Crystal, Space group, Method, Remark, Result, experiment
BiAlWO6, P31c, r²SCAN, -, bulk modulus 90 GPa, -
2H delafossite CuInO2, -, r²SCAN, -, shear modulus 40 GPa; Young's modulus 109 GPa, -
SmAgS2, Pnma, HSE06, 4f levels left out, calculated band gap 3.13 eV, -
vacancy-ordered double perovskite Cs2TeCl6, -, DD-r2SCANH with spin-orbit coupling, -, calculated band gap 4.46 eV, "optical gap = 2.51 eV (powder, optical absorption edge)"
RhPdP(210), Pnma, r²SCAN, -, surface energy 1.52 J/m², -
YMgNiBi2, R3m, HSE06+D3, -, formation energy -0.64 eV per atom, -
Nb2B(001), I4/mcm, r²SCAN, -, work function 4.88 eV, -
MgCdBe2Te4, I-42m, r²SCAN, -, shear modulus 22 GPa; Young's modulus 58 GPa, -
BiIn2S4, Imma, r2SCAN+rVV10, -, formation energy -0.55 eV per atom, -
Sc2GaAlTe6, P21/m, r²SCAN, -, density 4.83 g/cm³; energy above competing phases -11 meV/atom; cohesive energy 3.79 eV/atom, -
LuBO3, Pnma, r²SCAN, -, volume 11.5 Å³ per atom, LuBO3 (R-3c): volume = 11.31 Å³/atom (diffraction)
Cs2Zn3Se4, Ibam, r2SCAN+rVV10, -, formation energy -1.11 eV per atom, -
CaTa2O6, Pmc21, TASK, -, calculated excess of the least direct gap over the band gap in TASK 0.01 eV, -
NaCr4Tc(CO)20(C2HNF2)3(CN)F2, P1, HSE06, -, calculated least direct gap 2.11 eV, -
Co2Ni5, C2/c, r²SCAN, -, bulk modulus 222 GPa, -
CuGaGe2P4, Pc, HSE06, -, calculated band gap 1.27 eV, -
Cs2CdGeSe4, I-42m, HSE06+D3, -, calculated least direct gap 3.02 eV; density 5.22 g/cm³, -
Ca7Mn8Si17O48(010), P1, r2SCAN+U, may be polar, surface energy 1.01 J/m², -
InGa2AlTe4, P3m1, r2SCAN+rVV10, -, bulk modulus 25 GPa, -
Ba4ZrW2O12, R-3m, r²SCAN, -, volume 15.0 Å³ per atom, -
CdZnGaAsS2, P3m1, r²SCAN, -, shear modulus 30 GPa; Young's modulus 79 GPa, -
La13Nd6O28, R-3m, r²SCAN, -, bulk modulus 126 GPa, -
MgZnAl4O8, R3m, r²SCAN, -, density 4.12 g/cm³; energy above competing phases 46 meV/atom; cohesive energy 5.91 eV/atom, -
Zn8Al8BiAs7S8, R3m, r2SCANh, -, calculated band gap 1.51 eV, -